Simulation summary

RbSrCaO6I (R3), at 5 GPa | HSE06 | atomic volume: 15.1 Å³ per atom
TaTiMo$_2$P$_4$ (Amm2) | r2SCAN | atomic volume: 15.0 Å³ per atom
Mg4SiGe3N8 (P1) | r2SCAN | atomic volume: 11.4 Å³ per atom
FePd$_2$Pt (Fmmm) | PBEsol | atomic volume: 14.1 Å³ per atom
La$_6$Zn$_4$AlGa (I4/mmm) | HSE06 | atomic volume: 27.1 Å³ per atom
CdHg$_2$ZnS$_4$ (Cm), under uniaxial strain of -1% in the [100] direction | Stillinger-Weber (force field) | atomic volume: 23.5 Å³ per atom
MgY$_3$O (Pmmm) | r2SCAN | atomic volume: 23.3 Å³ per atom
MgTiCuZn (F$\bar{4}$3m), (110) in-plane biaxial strain of +3% | AM05 | atomic volume: 15.6 Å³ per atom
YBaCuFeO$_5$ (P4mm) | HSE06 (remark: not the ground state) | atomic volume: 12.9 Å³ per atom
tetragonal bismuth oxide iodide | rev-vdW-DF2 | atomic volume: 24.7 Å³ per atom; vs measured: volume 24.34 Å³/atom (295 K, diffraction)
Ag4Sn (C2/m) | r2SCAN | atomic volume: 18.5 Å³ per atom
RuCu (P4mm) | BLYP | atomic volume: 13.8 Å³ per atom
zinc-blende GaSb (F-43m), at 1 GPa | PET-OMAD-S (machine-learned potential) | atomic volume: 28.0 Å³ per atom
SrO4I2 (Ccce) | vdW-DF-cx (remark: doubtful: it relaxed to a cell whose proportions differ from the given one's by over 8%) | atomic volume: 18.7 Å³ per atom
LuZrCu2Ga2 (P-6m2) | r²SCAN+D3(BJ)+SOC | atomic volume: 16.9 Å³ per atom
CoPt$_2$Ni (P2/m), (001) in-plane biaxial strain of +1.2% | LDA | atomic volume: 13.0 Å³ per atom
CdPtSn$_2$O$_6$ (Cmmm), external pressure of 6 GPa | OFR2 | atomic volume: 12.2 Å³ per atom
MgCa$_2$F$_6$ (P$\bar{3}$1m), under uniaxial strain of +3% in the [0001] direction | PBEsol | atomic volume: 13.5 Å³ per atom
SrFI (P4/nmm) | LDA | atomic volume: 24.5 Å³ per atom
InNiSe$_2$ (P$\bar{6}$m2) | HSE06 | atomic volume: 22.4 Å³ per atom
Ca$_3$BAsO$_3$ (P6$_3$/mmc) | SCAN+rVV10 | atomic volume: 16.8 Å³ per atom
Mg2Cd3Se5 (Cm) | r2SCAN | atomic volume: 27.8 Å³ per atom
Ta$_2$NbRh$_9$ (P$\bar{3}$m1) | PBEsol | atomic volume: 14.2 Å³ per atom
TiSi$_2$C$_3$ (I$\bar{4}$m2), under uniaxial strain of +0.75% in the [001] direction | MACE-MPA-0+D3(BJ) (machine-learned potential) | atomic volume: 11.2 Å³ per atom